Calculated properties

Within DFT-LDA, cubic lead zirconium oxide (remark: doubtful: it includes the strain energy of another functional's geometry) is found to have a ΔE relative to Pbam of 61.07 meV per atom.
Ga2AlPAs2 (Pm) (+2% biaxial strain in the (001) plane) was studied in GGA-PBE, where its hole effective mass (harmonic mean over directions) equals 0.171 m0.
Fe2Co3Pt3 (Pmmm) was studied in MACE-MPA-0 (machine-learned potential), where its V/N equals 13 Å³ per atom.
ordered Ga$_{0.75}$Al$_{0.25}$P$_{0.25}$Sb$_{0.75}$ (#156) was studied in GGA-PBE, where its V/N equals 28 Å³ per atom.
Within PBE+U, Ca$_7$NiIr$_2$O$_{12}$ (#155) is found to have a magnetization M of 0.0 μ_B/atom.
SiC$_3$O$_8$ (#5) was studied in r²SCAN, where its hole effective mass (harmonic mean over directions) equals 1.811 m0.
Within GGA-PBE, Al$_2$NTe (#166) is found to have a ΔE$_f$ of 0.0 eV atom⁻¹.
NaBiZr$_2$O$_6$ (#99) was studied in revTPSS (remark: doubtful: it includes the strain energy of another functional's geometry), where its ΔE$_f$ equals -2.6 eV atom⁻¹.
As measured, unstrained Na4FeO3 (Cc) has a volume of 14.99 Å³/atom (diffraction). Na$_4$FeO$_3$ (#9) (uniaxial [001] strain of -1%) was studied in PET-OMat-S (machine-learned potential), where its V/N equals 15 Å³ per atom.
Within PET-OMAD-S (machine-learned potential), Ge4SSe3 (Pmmm) is found to have a V/N of 21 Å³ per atom.
Within r²SCAN, Nb$_3$ZrC$_2$ (#8) (remark: doubtful: it includes the strain energy of another functional's geometry) is found to have a ΔE$_f$ of -0.6 eV atom⁻¹.
Within PBE+D3, Mg$_2$PBr (#160) is found to have a Voigt–Reuss–Hill shear modulus of 9.68 GPa, a VRH Young's modulus of 26.23 GPa, an elastic modulus C$_{11}$ of 63.36 GPa, an elastic modulus C$_{12}$ of 37.88 GPa and an elastic modulus C$_{13}$ of 14.12 GPa.
A sheet of Bi2ScSbSe2Te4 was studied in HSE, where its calculated E$_g$ equals 1.3 eV.
Cd$_2$PCl (#156) was studied in GGA-PBE, where its ΔE$_f$ equals -0.4 eV atom⁻¹.
Experiment gives unstrained Mg (P63/mmc) a volume of 23.24 Å³/atom (diffraction). Within r²SCAN, α-elemental magnesium (+2% isotropic strain within the (0001) plane) is found to have a V/N of 23 Å³ per atom.
In experiments on ZnTe (F-43m), the volume is 28.08 Å³/atom (diffraction). Within PBE+D3(BJ), zinc telluride (ZnTe) (#180) is found to have a V/N of 25 Å³ per atom.
Within SCAN, CsFeMo₂O₈ (P3̄m1) is found to have a magnetization M of 0.4 μ_B/atom.
Within GGA-PBE, barium titanium oxide (BaTiO$_3$) (#38) (-1.2% isotropic strain within the (100) plane) is found to have a lowest Γ-point phonon frequency excluding acoustic modes (imaginary reported as negative) of -146.0 cm^-1.
Within SevenNet-0 (machine-learned potential), ordered GaP$_{0.75}$As$_{0.25}$ (#166) is found to have a V/N of 17 Å³ per atom.
Within rigid-ion Morse (force field), ordered Sn$_{0.5}$Ge$_{0.5}$O$_2$ (#13) (-1.2% isotropic strain within the (100) plane) is found to have a V/N of 10 Å³ per atom.
Within HSE06@PBE, ordered Sn$_{0.5}$Ge$_{0.5}$Se$_{0.5}$Te$_{0.5}$ (#6) (strained +1.8% in shear between [100] and [010]) is found to have a calculated minimum direct band gap of 0.982 eV.
Na$_2$Zn (#140) was studied in GGA-PBEsol (remark: doubtful: it relaxed to a cell whose proportions differ from the given one's by over 8%), where its average DOS within approximately ±0.2 eV of the Fermi level equals 0.367 states/eV per atom.
VMoSSe₃ (P3m1) was studied in r2SCAN+rVV10 (remark: doubtful: it includes the strain energy of another functional's geometry), where its ΔE$_f$ equals -0.9 eV atom⁻¹.
Mg4GeSiO8 (F-43m) (on the lattice of Mg4SnSiO8) was studied in GGA-PBEsol, where its ⟨d$_{NN}$⟩ equals 1.850 angstrom and its mean bond length between the Ge site and its 4 nearest neighbours equals 1.806 angstrom.